Simulation summary

Na (sodium) in #229 by PBEsol -> polarization-averaged intraband plasma energy 6.046 eV, mean ρ0 × λ over crystal directions 13.90 10⁻¹⁶ Ω m²; vs expt.: plasma energy = 5.91 eV (from optical plasma edge, core polarisation neglected)
CoNiPt2 in I4/mmm by PBEsol -> polarization-averaged intraband plasma energy 6.419 eV, in-plane Drude plasma frequency 6.777 eV, intraband plasma energy for polarisation parallel to the c axis 5.637 eV, mean ρ0 × λ over crystal directions 5.933 10⁻¹⁶ Ω m², (ρλ)_ab 5.184 10⁻¹⁶ Ω m², ρλ along the c-axis 8.343 10⁻¹⁶ Ω m²
face-centered cubic lead by PBEsol -> polarization-averaged intraband plasma energy 9.452 eV, mean ρ0 × λ over crystal directions 8.016 10⁻¹⁶ Ω m²; vs expt.: plasma energy = 7.36 eV (Drude fit by eye to infrared optical constants)
Al (aluminum) in #225 by LDA -> polarization-averaged intraband plasma energy 12.55 eV, mean ρ0 × λ over crystal directions 4.967 10⁻¹⁶ Ω m²; vs expt.: plasma energy = 12.5 eV (298 K, intraband Drude strength, optical), product of resistivity and mean free path = 7.6 10⁻¹⁶ Ω m² (single crystal, by Fuchs' model, residual resistivity against thickness)